First-principles data

[PBEsol] tetragonal Fe₄RhCo₃ (space group P4/mmm), (001) biaxial strain, ε = -3.6%: volume = 11 Å³ per atom
[PBEsol] C15 TiCo₂, -3% uniaxial strain parallel to [001]: volume = 12 Å³ per atom; vs lab value: unstrained TiCo2 (Fd-3m): volume = 12.55 Å³/atom (diffraction)
[r2SCAN] monoclinic Zr₂TiPtSi₄ (space group Pm): shortest Si–neighbor distance in the first coordination shell = 2.433 Å, longest Si–neighbour distance in the first coordination sphere = 2.951 Å
[PET-OMat-S (machine-learned potential)] fcc aluminium: VRH shear modulus G = 26.90 GPa, Hill-averaged Young's modulus = 72.19 GPa, elastic tensor component C11 = 104.8 GPa, elastic tensor component C12 = 61.78 GPa, elastic tensor component C44 = 31.21 GPa; vs lab value: shear modulus = 27.2 GPa (A1 (fcc), polycrystal), Young's modulus = 69 GPa (bulk), C11 = 108 GPa (fcc), C12 = 60.7 GPa (300 K), C44 = 28 GPa (single crystal, 300 K)
[PBEsol] monoclinic Ga₂Al₂GeO₈ (space group Cm), +2% uniaxial strain parallel to [001]: E_strained − E_unstrained = 3.014 meV per atom, uniaxial tensile stress (negative in compression) = 4.803 GPa
[MACE-MPA-0 (machine-learned potential)] cubic NaAg₃Li₄S₄ (space group P4̄3m): E_f = -0.8 eV/atom
[TPSS] orthorhombic RbOH (rubidium hydroxide) (space group Cmcm), +1.5% shear deformation between [010] and [001] (remark: doubtful: it relaxed to a cell whose proportions differ from the given one's by over 8%): calculated Eg = 3.2 eV
[MACE-MPA-0 (machine-learned potential)] orthorhombic TaNb₂C₃ (space group Immm): volume = 11 Å³ per atom
[RPBE] ScInO3 (space group R3c): harmonic average of the effective mass of holes over crystal directions = 1.865 mₑ
[SevenNet-l3i5 (machine-learned potential)] rhombohedral RbZn₂BO₃F₂ (space group R32): VRH shear modulus G = 15.43 GPa, Hill-averaged Young's modulus = 38.82 GPa, elastic tensor component C11 = 93.66 GPa, elastic tensor component C12 = 39.55 GPa, elastic tensor component C13 = 10.05 GPa, elastic tensor component C33 = 18.33 GPa
[MACE-MPA-0 (machine-learned potential)] tetragonal CaCdHg₆S₈ (space group P4̄2m): lowest q = 0 optical phonon frequency ν_opt (minus sign if imaginary) = 20.45 cm⁻¹
[AM05] orthorhombic GeSnO₃ (space group Amm2), 7.5 GPa: volume = 13 Å³ per atom
[GFN1-xTB (tight binding)] trigonal ordered Sn₀.₆₂₅Si₀.₃₇₅ (space group P3m1): VRH shear modulus G = 17.52 GPa, Hill-averaged Young's modulus = 46.79 GPa, elastic tensor component C11 = 65.31 GPa, elastic tensor component C12 = 30.42 GPa, elastic tensor component C13 = 35.76 GPa, elastic tensor component C33 = 103.1 GPa
[PBEsol] 3C-carborundum, (111) biaxial strain, ε = -1%: lowest q = 0 optical phonon frequency ν_opt (minus sign if imaginary) = 794.1 cm⁻¹
[MACE-MPA-0 (machine-learned potential)] monoclinic W₂MoGe₂Si₄ (space group Cm), -1.5% uniaxial strain parallel to [010]: volume = 14 Å³ per atom
[HSEsol] trigonal Sn₃PtS₈ (space group P3̄m1), using the Sn₃PtSe₈ cell parameters: calculated Eg = 1.0 eV
[PET-OMat-S (machine-learned potential)] trigonal ordered In₀.₅Al₀.₅N (space group P3m1), uniaxial ε_[0001] = -4.5%, ε⊥ = 0: E_strained − E_unstrained = 27.47 meV per atom, uniaxial tensile stress (negative in compression) = -14.83 GPa
[PBEsol] triclinic LaB₂O₄Cl (space group P1̄), 4 GPa: longest La–neighbour distance in the first coordination sphere = 2.675 Å, (V − V0)/V0 = -4.883 %
[PBEsol] tetragonal Sr₂ZrRuO₆ (space group I4/m), (001) biaxial strain, ε = -4.5%: volume = 12 Å³ per atom
[PBEsol] trigonal ordered Ge₀.₅Si₂Sn₀.₅C₂ (space group P3m1), (101̄0) biaxial strain, ε = +2%: average DOS within approximately ±0.2 eV of the Fermi level = 0.229 states/eV per atom, average of the two in-plane principal stresses (tension taken as positive) = 6.033 GPa
[PET-OMat-S (machine-learned potential)] cubic ScSb (scandium monoantimonide) (space group Fm3̄m), 16 GPa: volume = 21 Å³ per atom
[PBEsol] cubic Ba₂OsAlSe₆ (space group Fm3̄m): volume = 25 Å³ per atom
[PBE] tetragonal KLaNb₂O₆ (space group P4/mmm): lattice constant a = 4.070 Å, lattice constant c = 8.042 Å, mass density = 5.730 g/cc, average nearest-neighbor distance = 2.182 Å, shortest O–neighbor distance in the first coordination shell = 2.001 Å, longest O–neighbour distance in the first coordination sphere = 2.042 Å
[mBJ] caesium silver indium chloride double perovskite (remark: doubtful): harmonic average of the effective mass of holes over crystal directions = 0.937 mₑ
[HSE06@PBE] alpha-quartz SiO2 (space group P3221), +2.4% biaxial strain in the (0001) plane: calculated minimum vertical band gap = 7.683 eV; vs lab value: unstrained SiO2 (P42/mnm): optical gap = 8.75 eV (single crystal, 290 K, optical absorption threshold)
[LDA] tetragonal BaSnO₂ (space group P4mm): volume = 17 Å³ per atom
[vdW-DF-C09] tetragonal NaPb₂LaTi₄O₁₂ (space group P4̄2m): electron effective mass = 0.67 mₑ
[MS2] hexagonal InSn (space group P6₃/mmc) (remark: doubtful: it includes the strain energy of another functional's geometry): E_f = 0.1 eV/atom
[SevenNet-0 (machine-learned potential)] monoclinic SnSi₅C₆ (space group C2), +2.4% (100) biaxial strain, out-of-plane dimension fixed: E_strained − E_unstrained = 19.47 meV per atom, average of the two in-plane principal stresses (tension taken as positive) = 10.95 GPa
[PBEsol] orthorhombic SrPbHfTiO₆ (space group Pmmm), (001) biaxial strain, ε = -1.5%: lattice constant a = 3.970 Å, lattice parameter b = 5.551 Å, lattice constant c = 5.728 Å, mass density = 8.119 g/cc, average nearest-neighbor distance = 2.120 Å, shortest Ti–neighbor distance in the first coordination shell = 1.939 Å
[PBE] YAl2N3 (space group Cmc21), +2% uniaxial strain along [010], other dimensions held: electron effective mass = 0.60 mₑ
[PBEsol] tetragonal ordered Cd₀.₅Zn₀.₅Te (space group P4̄m2): volume = 31 Å³ per atom